First-principles data

| Formula | Space group | Case | Theory | Remark | Result | measured |
|---|---|---|---|---|---|---|
| wolframite-type NiMoO4 | P2/c | (001) surface, 9.7 Å film | hybrid DFT (HSE06) | not the ground state | calculated bandgap energy 2.72 eV | bulk NiMoO4 (P2/c): band gap 1.7 eV (polycrystal, 295 K, optical reflectance edge) |
| H2VO3 | C2/c, no. 15 | - | HSE06+D3(BJ) | doubtful | calculated largest energy gap near the Fermi level 3.135 eV | - |
| Cd2Zn2S3Se(11-20) | R3m, no. 160 | slab thickness = 4.0 Å | r2SCAN+D4 | - | γ_surf 0.45 J/m2 | - |
| AgCd2AlS4 | I-42m, no. 121 | Ge_Al defect, substituted fraction x = 1/4 | DFT-LDA | doubtful: it includes the strain energy of another functional's geometry | substitutional energy 2.96 eV | - |